## IrPtGe in F-43m
GGA-PBEsol results
volume per atom: 15.8 Å3/atom

## TaIr3 in P63/mmc, #194
HSE results
E_f: -0.85 eV atom⁻¹

## Li2TiO3 in Cmmm, #65
r²SCAN results
volume per atom: 9.2 Å3/atom
observed: Li2TiO3 (C2/c): volume = 8.86 Å³/atom (diffraction)

## YNi2Si2 in I4/mmm, #139, -1% (110) biaxial strain
HSE results
lowest Γ-point phonon frequency excluding acoustic modes (imaginary reported as negative): 124.4 cm^-1

## ordered Mg0.5Hg0.5Te in P-4m2, #115, +1% equibiaxial strain in (001), other strain components zero
GGA-PBEsol results
remark: without LO-TO splitting
highest-frequency Γ mode without LO–TO splitting: 242 cm^-1

## AgSn2 in Fm-3m, #225, -0.8% (111) biaxial strain
HSEsol results
remark: without LO-TO splitting
highest-frequency Γ mode without LO–TO splitting: 124 cm^-1

## Rb2Ag2SeTe in P-6m2, #187
GGA-PBEsol results
E_f: -0.62 eV atom⁻¹

## Ca3SiF2 in Cmcm, #63
DFT-LDA results
volume per atom: 20.5 Å3/atom

## RuPt in Pmma, on the lattice of RuRh
r²SCAN results
electronic DOS in a window of about ±0.2 eV centered on the Fermi energy: 1.357 states/eV per atom
⟨v_F⟩: 3.417 10⁵ m/s
direction-averaged Drude plasma frequency: 6.538 eV
product of resistivity and electron mean free path, averaged over directions: 5.349 10⁻¹⁶ Ω m²

## CaPdAl in P4/nmm, #129
AM05 results
volume per atom: 20.9 Å3/atom

## K2MgGeS4 in I-42m
GGA-PBEsol results
volume per atom: 23.2 Å3/atom

## In2Ga4AsN3Sb2 in P1, #1
HSE12 results
calculated band gap: 0.00 eV